{"compound": "Ca2In6Sn", "space_group": "P-3m1", "method": "DFT-r2SCAN", "electronic density of states N(EF) with SO coupling [per eV per atom]": 0.39}
{"compound": "In16Co3Ca4", "space_group": "P4/mmm", "method": "DFT-r2SCAN", "mean net atomic charge of Ca from Bader analysis [e]": 1.30, "mean net atomic charge of Co from Bader analysis [e]": -0.48, "mean net atomic charge of In from Bader analysis [e]": -0.24}
{"compound": "IrAg2RbCl8", "space_group": "P-1", "method": "r2SCAN+rVV10", "magnetization [T]": 0.078, "spin polarization of the density of states at the Fermi level [%]": -77}
{"compound": "Rb2HgPb", "space_group": "Cmcm", "method": "DFT-r2SCAN", "electron effective mass mn* (density of states) [m_0]": 0.77, "Nc at room temperature [per cm³]": 1.7e+19, "ΔE to next CB [eV]": 0.23, "effective mass (holes) [m_0]": 0.95, "mh* (DOS) [m_0]": 1.2, "effective DOS Nv (T = 300 K) [per cm³]": 3.4e+19}
{"compound": "(NH4)3Zr2(SO4)F9·2H2O", "space_group": "C2/m", "method": "r2SCAN+rVV10", "V/N [Å³/atom]": 8.7, "observed": "volume 9.04 Å³/atom (diffraction)"}
{"compound": "BiRhY2", "space_group": "P21/m", "method": "r2SCAN+rVV10", "electronic density of states N(EF) with SO coupling [per eV per atom]": 0.18}
{"compound": "cobalt distannide", "space_group": "I4/mcm", "method": "DFT-r2SCAN", "average Bader volume per Co atom [Å3]": 13.7, "average Bader volume per Sn atom [Å3]": 20.4}
{"compound": "Cs2K2OCl2", "space_group": "I4/mmm", "method": "r2SCAN+rVV10", "electric field gradient Vzz at Cs [×10²¹ V/m²]": -13.6, "ηQ(Cs)": 0.00, "absolute value of eQV_zz/h at the cesium nucleus [MHz]": 1.12, "highest Cs NQR frequency [MHz]": 0.241, "electric field gradient Vzz at K [×10²¹ V/m²]": -9.03, "ηQ(K)": 0.21}
{"compound": "PaTl2Br6", "space_group": "P21/c", "method": "r2SCAN+rVV10", "average Bader volume per Tl atom [Å3]": 31.8, "average Bader volume per Pa atom [Å3]": 20.4, "average Bader volume per Br atom [Å3]": 38.0}
{"compound": "GaIn5Y6", "space_group": "Cmmm", "method": "DFT-r2SCAN", "C11 [GPa]": 113, "C12 [GPa]": 16.5, "C13 [GPa]": 57.0, "C22 [GPa]": 114, "C23 [GPa]": 56.3, "C33 [GPa]": 72.7}
{"compound": "PaLiF6", "space_group": "R-3", "method": "DFT-r2SCAN", "electric field gradient Vzz at F [×10²¹ V/m²]": 3.74, "ηQ(F)": 0.17}
{"compound": "RbHgClF2", "space_group": "P4/mmm", "method": "r2SCAN shifted to the HSE06 gap", "refractive index for 589 nm light polarised normal to the c axis": 1.73, "refractive index at 589 nm for light polarized along c": 1.90}
{"compound": "C16H14N2O3S", "space_group": "P-1", "method": "r2SCAN+rVV10", "electric field gradient Vzz at S [×10²¹ V/m²]": 7.86, "ηQ(S)": 0.14, "absolute value of eQV_zz/h at the sulfur nucleus [MHz]": 13.2, "highest S NQR frequency [MHz]": 6.62}
{"compound": "GaIn2Ba", "space_group": "Amm2", "method": "DFT-r2SCAN", "spectral reflectance R(λ) at 450 nm [%]": 66, "spectral reflectance R(λ) at 550 nm [%]": 65, "spectral reflectance R(λ) at 633 nm [%]": 62, "spectral reflectance R(λ) at 650 nm [%]": 61}
{"compound": "Fe2Tl2Br7", "space_group": "Cm", "method": "r2SCAN+U+rVV10", "onset of opposite-spin states below the top of the valence band [eV]": 0.03, "onset of opposite-spin states above the bottom of the conduction band [eV]": 1.36}
{"compound": "Tb5S7", "space_group": "C2/m", "method": "DFT-r2SCAN", "average Bader volume per Tb atom [Å3]": 16.3, "average Bader volume per S atom [Å3]": 27.9}
{"compound": "PuFeKSe3", "space_group": "P21/m", "method": "r2SCAN+rVV10", "E_f [eV per atom]": -1.32}
{"compound": "Li2PbZrF8", "space_group": "I-4", "method": "DFT-HSE06", "calculated lowest direct bandgap [eV]": 6.79, "calculated energy gap including spin-orbit interaction [eV]": 6.44, "calculated lowest direct bandgap including spin-orbit interaction [eV]": 6.51}
{"compound": "In2Zr4BN", "space_group": "P-3m1", "method": "DFT-r2SCAN", "ħω_p [eV]": 3.27, "Fermi velocity vF (rms) [×10⁵ m/s]": 4.48, "electrical resistivity times electron MFP [×10⁻¹⁶ Ω m²]": 21.3, "ωp,min [eV]": 1.92, "maximum plasma energy ħω_p [eV]": 3.77, "ρλ product along the best axis [×10⁻¹⁶ Ω m²]": 16.5}
{"compound": "LuScCCl2", "space_group": "P3m1", "method": "r2SCAN+rVV10 shifted to the HSE06 gap", "calculated absorption onset relative to the band gap [eV]": 0.27, "E_onset (direct absorption, α = 10/μm) [eV]": 1.95, "α_direct at λ = 589 nm [per μm]": 22, "theoretical maximum power conversion efficiency of a 0.5 μm thick solar cell from direct absorption [%]": 20.4}
{"compound": "Eu8(CN)(CN2)3I9", "space_group": "P3m1", "method": "r2SCAN+rVV10", "E_f [eV per atom]": -1.38}
{"compound": "antiperovskite rubidium auride oxide", "method": "r2SCAN+rVV10", "Rb–O nearest-neighbor distance [Å]": 2.73, "Rb–Au nearest-neighbor distance [Å]": 3.85}
{"compound": "BiSb7", "space_group": "Pm", "method": "r2SCAN+rVV10", "bismuth 6s density of states at the Fermi energy per eV per bismuth atom": 0.012, "bismuth 6p density of states at the Fermi energy per eV per bismuth atom": 0.067, "antimony 5s density of states at the Fermi energy per eV per antimony atom": 0.011, "antimony 5p density of states at the Fermi energy per eV per antimony atom": 0.047}
{"compound": "Ga4ScY", "space_group": "F-43m", "method": "DFT-r2SCAN", "ħω_p [eV]": 4.14, "Fermi velocity vF (rms) [×10⁵ m/s]": 6.03, "electrical resistivity times electron MFP [×10⁻¹⁶ Ω m²]": 18.3}
{"compound": "Nb2CrIr9", "space_group": "P4/mmm", "method": "DFT-r2SCAN", "ρλ figure of merit along the worst transport axis [×10⁻¹⁶ Ω m²]": 14.9, "degree of spin polarization of the current [%]": -8}
{"compound": "Ag4PdMg5", "space_group": "P4/mmm", "method": "DFT-r2SCAN", "V/N [Å³/atom]": 17.6}
{"compound": "V2Li5N5", "space_group": "C2/m", "method": "DFT-HSE06", "calculated lowest direct bandgap [eV]": 2.73, "calculated energy gap including spin-orbit interaction [eV]": 2.34}
{"compound": "scheelite-type barium tungstate", "space_group": "I41/a", "method": "DFT-HSE06", "calculated lowest direct bandgap [eV]": 6.38, "calculated energy gap including spin-orbit interaction [eV]": 6.29, "calculated lowest direct bandgap including spin-orbit interaction [eV]": 6.34}
{"compound": "NaTlO2", "space_group": "R-3m", "method": "DFT-r2SCAN", "me* [m_0]": 0.27}
{"compound": "Sn3AuTe2", "space_group": "I4/mmm", "method": "r2SCAN+rVV10", "V/N [Å³/atom]": 27.9}
{"compound": "Zn2Pd8Ta", "space_group": "C2/m", "method": "DFT-r2SCAN", "L* (CIELAB colour)": 82, "a*": -1, "b*": -1, "C*": 2}
{"compound": "Ho2CeCs2Se6", "space_group": "C2/m", "method": "r2SCAN+rVV10", "Ho–Se nearest-neighbor distance [Å]": 2.85, "Ce–Se nearest-neighbor distance [Å]": 2.86, "Cs–Se nearest-neighbor distance [Å]": 3.58}